First-principles data

Calculations on strontiofluorite (SrF2) with PET-OMat-S (machine-learned potential) (remark: without LO-TO splitting) yield a highest optical phonon frequency at Γ of 271 1/cm. In the lab, it shows a highest zone-centre phonon of 383 cm⁻¹ (fluorite, 300 K).
Calculations on hcp Pd [P63/mmc] with DFT (PBE) (remark: without LO-TO splitting) yield a highest optical phonon frequency at Γ of 205 1/cm.
Calculations on SiGe [Pmm2, no. 25] (+1.5% biaxial strain in the (001) plane) with Tersoff (force field) (remark: without LO-TO splitting) yield a highest optical phonon frequency at Γ of 493 1/cm. When Si0.5Ge0.5 (diamond-type random alloy, Fd-3m) is measured, the highest zone-centre phonon is 490 cm⁻¹ (film, 300 K, Raman scattering).
Calculations on SnSi2GeO8 [C2, no. 5] (+3.6% uniaxial strain along [010], other dimensions held) with PET-OMat-S (machine-learned potential) (remark: without LO-TO splitting) yield a highest optical phonon frequency at Γ of 1063 1/cm.
With r2SCAN+rVV10, we obtain for ZrGeO4 [I-4m2, no. 119] (remark: without LO-TO splitting) a highest optical phonon frequency at Γ of 742 1/cm. Experimentally, ZrGeO4 (I41/a) has a highest zone-centre phonon of 802 cm⁻¹ (powder, Raman spectroscopy).
Calculations on YScAl2O6 [P-3m1, no. 164] with MACE-MPA-0 (machine-learned potential) (remark: without LO-TO splitting) yield a highest optical phonon frequency at Γ of 790 1/cm.
With PET-MAD-S 1.6 (machine-learned potential), we obtain for MgScS2I [I-4m2, no. 119] (on the lattice of MgScSe2I) (remark: without LO-TO splitting) a highest optical phonon frequency at Γ of 301 1/cm.
With MACE-MPA-0 (machine-learned potential), we obtain for Cu3Zn5O8 [Amm2, no. 38] (remark: without LO-TO splitting) a highest optical phonon frequency at Γ of 496 1/cm.
With PET-MAD-S 1.6+D3(BJ) (machine-learned potential), we obtain for HgZnAsI [P3m1, no. 156] (on the lattice of CdZnAsI) (remark: without LO-TO splitting) a highest optical phonon frequency at Γ of 252 1/cm.
With Stillinger-Weber (force field), we obtain for an isolated sheet of WSSe (remark: without LO-TO splitting) a highest optical phonon frequency at Γ of 483 1/cm.
With DFT (PBE), we obtain for AuAg2In [P3m1, no. 156] (remark: without LO-TO splitting) a highest optical phonon frequency at Γ of 151 1/cm.
Calculations on Ga5P4As [Imm2, no. 44] with DFT (PBE) (remark: without LO-TO splitting) yield a highest optical phonon frequency at Γ of 366 1/cm.
With MACE-MPA-0 (machine-learned potential), we obtain for Hf2SiO [R-3m, no. 166] (remark: doubtful: it relaxed to a cell whose proportions differ from the given one's by over 8%; without LO-TO splitting) a highest optical phonon frequency at Γ of 282 1/cm.
With MACE-MPA-0 (machine-learned potential), we obtain for PdCd2Zn [Pmm2, no. 25] (remark: without LO-TO splitting) a highest optical phonon frequency at Γ of 157 1/cm.
With DFT (PBEsol), we obtain for WC-type ZrS (remark: without LO-TO splitting) a highest optical phonon frequency at Γ of 330 1/cm.
With PET-OMAD-S+D3(BJ) (machine-learned potential), we obtain for Ga8Te3Se3S2 [Pm, no. 6] (remark: without LO-TO splitting) a highest optical phonon frequency at Γ of 322 1/cm.
With EAM (force field), we obtain for NiCuAl3 [P-3m1, no. 164] (remark: without LO-TO splitting) a highest optical phonon frequency at Γ of 309 1/cm.
With DFT (PBE), we obtain for wurtzite InN (+2.4% biaxial strain in the (0001) plane, other dimensions held) (remark: without LO-TO splitting) a highest optical phonon frequency at Γ of 508 1/cm. Measurements on InN (F-43m) find a highest zone-centre phonon of 457 cm⁻¹ (film, Raman scattering).
With DFT (PBE), we obtain for TaMo [Cmmm, no. 65] (+2.25% biaxial strain in the (100) plane) (remark: without LO-TO splitting) a highest optical phonon frequency at Γ of 202 1/cm.
Calculations on InGaTe2 [I4/mcm] (+3.6% biaxial strain in the (001) plane, other dimensions held) with r2SCAN meta-GGA (remark: without LO-TO splitting) yield a highest optical phonon frequency at Γ of 224 1/cm.
With SevenNet-0+D3(BJ) (machine-learned potential), we obtain for GaAlAsSb [Pmm2, no. 25] (-2% biaxial strain in the (001) plane) (remark: without LO-TO splitting) a highest optical phonon frequency at Γ of 319 1/cm.
Calculations on L10 PtZn [P4/mmm] with CHGNet 0.3.0 (machine-learned potential) (remark: doubtful: it relaxed to a cell whose proportions differ from the given one's by over 8%; without LO-TO splitting) yield a highest optical phonon frequency at Γ of 126 1/cm.
Calculations on Ta2ZrSi6 [C222, no. 21] with MACE-MPA-0 (machine-learned potential) (remark: without LO-TO splitting) yield a highest optical phonon frequency at Γ of 380 1/cm.
With DFT (PBEsol), we obtain for Cu2GaAlO4 [P-3m1, no. 164] (-0.5% uniaxial strain along [11-20]) (remark: without LO-TO splitting) a highest optical phonon frequency at Γ of 776 1/cm.